{"formula": "Na₁₁TlRh₆F₃₆", "sg": "P3, #143", "xc": "HSE06", "calculated energy gap [eV]": 1.35}
{"formula": "LiInO2", "sg": "R-3m", "xc": "GW (G₀W₀@r2SCAN)", "calculated energy gap [eV]": 4.58, "experiment": "LiInO2 (tetragonal, I41/amd): band gap = 4.0 eV (powder, UV-vis diffuse reflectance)"}
{"formula": "Ga₂SbP", "sg": "I4̄2d, #122", "case": "(110)-oriented surface", "xc": "r2SCAN", "surface energy σ [J/m2]": 0.68}
{"formula": "MgZnO₂", "sg": "Pna2₁, #33", "xc": "r2SCAN+rVV10", "enthalpy of formation [eV per atom]": -2.28}